Ba₄SnPbO₈ (Cmmm, no. 65) | PBE | average electron effective mass 0.46 m_0
Hf₂ReIr (Fm3̄m, no. 225), neutral iridium-on-rhenium antisite defect (Ir_{Re}), 32-atom cell, from the pure elements | SevenNet-0 (machine-learned potential) | E_f -1.13 eV
MnNiCl4, sheet | PBEsol | EA 5.59 eV
ScAlN₂ (Pna2₁, no. 33), neutral vacant aluminum site (Va_{Al}), 32-atom cell | PBEsol | total magnetization of the cell 0.998 Bohr magnetons | largest single-site spin moment (m_max) 0.226 Bohr magnetons
(010) ZrTa surface (Cmmm, no. 65), 11.9 Å film | PBE | WF 4.00 eV
lonsdaleite (C), (0001) surface plane, 8.3 Å film, hydrogen-capped | PBEsol | EA 0.82 eV
(111) vacancy-ordered double perovskite Cs₂SnCl₆ surface, 17.9 Å film | r²SCAN+rVV10 | EA 3.83 eV
(112̄0) GaAlSb₂ surface (R3m, no. 160), 4.4 Å film | PBE | valence band maximum below the vacuum level 4.99 eV
CdHg4S5 (I-4m2), (100) surface, 6.4 Å film | MACE-MPA-0 (machine-learned potential) | surface energy σ 0.23 J/m2
In2GaN3 (P3m1) | HSE06 | calculated largest energy gap near the Fermi level 0.910 eV | calculated HOMO-LUMO gap 0.910 eV
SrHBr (P4/nmm, no. 129), bromine-site sulfur (S_{Br}), 1 in 16 | r2SCAN | lattice constant a 4.218 Å | lattice constant c 7.332 Å | average distance from the impurity site to the 9 nearest atoms 3.102 Å | atomic volume change ΔΩ/Ω0 -0.269 %
Ni₂ZnGa, (110)-cut slab, about 8 Å thick | PBEsol | WF 4.82 eV
MgZn2O3 (P3m1), (11-20) surface, 6.5 Å film | HSEsol | calculated smallest valence-to-conduction band gap at the same k-point 3.371 eV; vs experimental value: MgZn2O3 (alloy, P63mc): band gap = 3.99 eV (film, optical transmission)
CoAg (P4/mmm, no. 123) | LDA | density of electronic states g(E) within roughly 0.4 eV on either side of the Fermi level 1.288 states/eV per atom | electron spin polarization in an energy window around EF -76.55 % | largest single-site spin moment (m_max) 1.669 Bohr magnetons
(112̄0) rhombohedral Bi surface (R3̄m, no. 166), 6.9 Å film | LDA | valence band maximum below the vacuum level 4.69 eV
NiCu4 (C2/m) | PW91 (remark: doubtful: it includes the strain energy of another functional's geometry) | formation enthalpy 0.05 eV per atom